First-principles data

formula	symmetry	system	theory	remark	result	observed
rhombohedral Bi2Se3	R-3m	-	r²SCAN+D3(BJ)	doubtful: it includes the strain energy of another functional's geometry	formation enthalpy -0.44 eV atom⁻¹	formation enthalpy -139.6 kJ/mol (powder, 298 K, EMF of concentration cells)
K (potassium)	Im$\bar{3}$m	(001)-oriented surface, 13.0 Å film	DFT-PBEsol	doubtful: the k-mesh, or the interpolation on it, may be too coarse	density of states within about 0.2 eV of the Fermi energy 0.821 states/eV per atom	-
In$_2$AlGaP$_3$As	Amm2	-	DFT (LDA)	-	average volume per atom 22.8 Å3/atom	-
MnFe	Pm$\bar{3}$m	-	DFT (LDA)	-	density of states within about 0.2 eV of the Fermi energy 1.179 states/eV per atom; average v$_F$ 3.020 10⁵ m/s; DOS spin polarization near E$_F$ 51.90 %; largest atomic spin magnetic moment 1.565 μB	-
GeSi5N8	Pm	Ga substituting for Si (site 3 of 5), 1 in 10	DFT-PBEsol	-	a-axis length 7.720 Å; b 2.952 Å; cell length c 7.785 Å; avg. dopant–NN distance (4 neighbors) 1.879 Å; lattice volume change on a per-atom basis 2.206 %	-
ZrSnS$_4$	P2/m	2D sheet, 1 layer	PBE+D3(BJ)	-	VBM depth below vacuum 6.54 eV	-
PbZnS$_2$	Cm	(010)-oriented surface, 3.7 Å film	DFT-PBEsol	-	nearest-neighbor distance averaged over all atoms 2.357 Å; height difference between the highest and lowest nuclei in the film 1.713 Å; shortest nearest-neighbor distance 2.251 Å	-
half-Heusler lithium zinc phosphide	-	-	DFT-PBE	-	average volume per atom 15.8 Å3/atom	volume 16.08 Å³/atom (diffraction)
Si$_2$SnGe	Pmm2	Al-for-Si substitution (next to 4 Sn), 1 in 12	r²SCAN+rVV10	doubtful: it includes the strain energy of another functional's geometry	substitution energy E$_{sub}$ 0.48 eV	-
Ta$_4$C$_3$	R3m	neutral C vacancy defect (site 3 of 3), 28-atom cell, C-rich	PBE+rVV10L	doubtful: it includes the strain energy of another functional's geometry	formation energy 0.71 eV	-
AgAl	I4$_1$/amd	(001)-oriented surface, 10.5 Å film	PET-OMat-S (machine-learned potential)	-	surface energy per unit area 0.92 J m⁻²	-
4H-tin disulfide	-	2D sheet, 2 layers	HSE06@PBE	-	VBM depth below vacuum 7.27 eV	SnS2 (P-3m1): ionisation energy 6.54 eV
Be$_3$ZnSTeSe$_2$	Cm	(010)-oriented surface, 15.2 Å film	HSE06@PBE	-	theoretical band gap 2.52 eV	-
CdCl$_2$ (cadmium chloride)	R$\bar{3}$m	2D sheet, 3 layers	r²SCAN+rVV10	-	electron affinity (EA) 4.02 eV	-
AlSb (aluminum antimonide)	I$\bar{4}$m2	-	r²SCAN+D3(BJ)	-	highest Gamma-point phonon wavenumber of the calculated cell 348.1 cm⁻¹	-
GeSe2	Fdd2	(100) surface, 6.9 Å film	revTPSS	-	theoretical band gap 1.25 eV	bulk GeSe2 (amorphous): optical gap 2.25 eV
Mn$_3$S$_2$Se	Immm	(010)-oriented surface, 4.9 Å film	DFT (LDA)	-	surface energy per unit area 0.46 J m⁻²	-
ScZrGa2Ge2	Amm2	(010) surface, 5.8 Å film	DFT-r2SCAN	-	surface energy per unit area 1.25 J m⁻²	-
TaNbO$_5$	Cm	(010)-oriented surface, 5.8 Å film	DFT-PBEsol	-	VBM depth below vacuum 6.20 eV	-
wurtzite MgO	P63mc	neutral Li interstitial, 48-atom cell, O-rich	DFT-PBEsol	-	formation energy 1.47 eV	-
Sc3S2N	Immm	-	DFT-PBE	-	average volume per atom 15.7 Å3/atom	-
Ga2BiSbTe6	-	sheet	DFT-PBE	doubtful: the cell and its end members may not have kept one structure	mixing enthalpy ΔH$_{mix}$ with respect to Bi$_3$SbTe$_6$ and Ga$_3$SbTe$_6$ in the same 2D structure 23.54 meV/atom	-
SnIn	C2/m	(010)-oriented surface, 10.1 Å film	DFT-PBEsol	-	work function φ 4.03 eV	-
NaBiH$_6$	R$\bar{3}$	neutral Bi antisite on the Na site, under -1.5% of biaxial strain in the (0001) plane, 32-atom cell, from the pure elements	DFT-r2SCAN	doubtful: it includes the strain energy of another functional's geometry	formation energy 1.03 eV	-